Calculated properties

| Formula | Space group | Case | Theory | Remark | Result | experiment |
|---|---|---|---|---|---|---|
| Zn2ZrO4 | Imma | - | PBEsol+U | - | me* 0.33 m_0 | - |
| Ti2Ag2NiCuZn2 | P-4m2 | - | HSEsol+SOC | - | electronic density of states near the Fermi level (within about 0.2 eV) 0.492 states/eV per atom | - |
| AgGaSeTe | Cc | - | WC | doubtful: the gap is so narrow that the bands may be inverted | me* 0.04 m_0 | - |
| NaHF2 | Pnnm | - | r2SCAN | - | ΔEf -2.4 eV/atom | NaHF2 (R-3m): formation enthalpy -920.5 kJ/mol (298.15 K, evaluated thermochemical table) |
| RbCrTeS | Cm | - | HLE16 | doubtful: the gap is so narrow that the bands may be inverted | me* 0.41 m_0 | - |
| SrZn2GaGe | Imm2 | - | PBEsol | - | polycrystalline longitudinal sound velocity 4.313 km s⁻¹; aggregate shear-wave velocity VS 2.556 km s⁻¹; θD from elastic constants 312.5 K | - |
| WNi3 | I4/mmm | - | PBEsol | - | room-temperature resistivity 21 μΩ-cm | - |
| ordered Mg0.4Cd0.6S | R-3m | under biaxial strain of +2% in the (10-10) plane | r2SCAN | - | strain perpendicular to the (10-10) plane -1.403 % | - |
| LiSi2Sb3 | Imm2 | - | HSE06 | - | ΔEf 0.0 eV/atom | - |
| CsRbLi2Zn2O4 | C222 | - | PBEsol | - | volume 14 Å³ per atom | - |
| AlSnTe3 | P-31m | +1% biaxial strain in the (0001) plane | LDA | - | lowest q = 0 optical phonon frequency ν_opt (minus sign if imaginary) 31.06 1/cm | - |
| SrAuSi | P6_3/mmc | - | r2SCAN | - | ΔEf -0.7 eV/atom | - |
| Gd3Rb2TlS6 | C2/m | - | r2SCAN | doubtful | me* 0.67 m_0 | - |
| Rb3KI4 | Cmmm | - | r2SCAN | - | cell length a 10.37 Å; b 14.65 Å; unit-cell edge length c 5.179 Å; crystallographic density Dx 3.391 g cm⁻³; ⟨dNN⟩ 3.635 Å; mean bond length at the Rb site for 6-fold coordination 3.683 Å | - |
| Ti2Ag4Ni2B | I4/mmm | in the unit cell of Ti2Rh4Ni2B | PBEsol | - | calculated band gap 0.0 eV | - |
| Nb2ZrTiN4 | P3m1 | - | PBEsol | - | single-crystal elastic constant C33 603.4 GPa; single-crystal elastic constant C44 123.0 GPa; Hill-averaged Poisson ratio 0.276; polycrystalline longitudinal sound velocity 8.303 km s⁻¹; aggregate shear-wave velocity VS 4.621 km s⁻¹; θD from elastic constants 700.1 K | - |
| CsAlC2S3O3 | P1 | - | r2SCAN | - | calculated band gap 2.2 eV | - |
| Ag2SiSeTe2 | Cmc2_1 | - | PET-MAD-S 1.6 (machine-learned potential) | - | lowest q = 0 optical phonon frequency ν_opt (minus sign if imaginary) 14.94 1/cm | - |
| Sc4ZrRh | P4/mmm | - | PBEsol | - | electronic density of states near the Fermi level (within about 0.2 eV) 1.291 states/eV per atom; Voigt–Reuss–Hill shear modulus 31.33 GPa; VRH Young's modulus 82.40 GPa; single-crystal elastic constant C11 120.7 GPa; single-crystal elastic constant C12 50.83 GPa; single-crystal elastic constant C13 60.51 GPa | - |
| Ta2TiC3 | Immm | - | SG4 | - | ΔEf -0.8 eV/atom | - |
| SrGa2P2 | R-3m | - | PBEsol+D3(BJ) | - | ΔEf -0.7 eV/atom | - |
| wurtzite GaAs | P63mc | -1% biaxial strain in the (11-20) plane | bond-order (force field) | - | volume 22 Å³ per atom | unstrained GaAs (F-43m): volume 22.59 Å³/atom (diffraction) |
| ordered Mg0.8Zn0.2O | I4/mmm | under biaxial strain of +2.4% in the (001) plane | PBEsol | without LO-TO splitting | highest phonon wavenumber at q = 0 (without LO–TO splitting) 645 1/cm | - |
| CsRb3H4Se4 | P1 | - | AM05 | - | ΔEf -0.8 eV/atom | - |
| NbS2IBr | P-1 | - | PBEsol+DMFT | - | largest paramagnetic-state d-shell local moment at long times 0.000 μB; highest instantaneous on-site magnetic moment of the d electrons 1.615 μB | - |
| Au2Ga2Se3S | Pm | - | HLE17 | - | hole conductivity effective mass (directional harmonic mean) 0.698 m_0 | - |
| Al5P3As2 | Imm2 | - | WC | doubtful | me* 0.33 m_0 | - |
| KAlSbH | R3m | under biaxial strain of -2% in the (0001) plane | r2SCAN | - | strain perpendicular to the (0001) plane 0.866 % | - |
| Ag2ZnI4 | P-42m | - | PET-MAD-S 1.6 (machine-learned potential) | without LO-TO splitting | highest phonon wavenumber at q = 0 (without LO–TO splitting) 178 1/cm | - |
| TaNb2WO6 | R3 | - | HSE06 | - | calculated band gap 0.0 eV | - |
| Sr3Ti2ZrO9 | P-3m1 | - | MACE-MPA-0 (machine-learned potential) | - | B0 161 GPa | - |
| TiIrGe | P-6m2 | - | RPA@r2SCAN | - | ΔEf -0.7 eV/atom | - |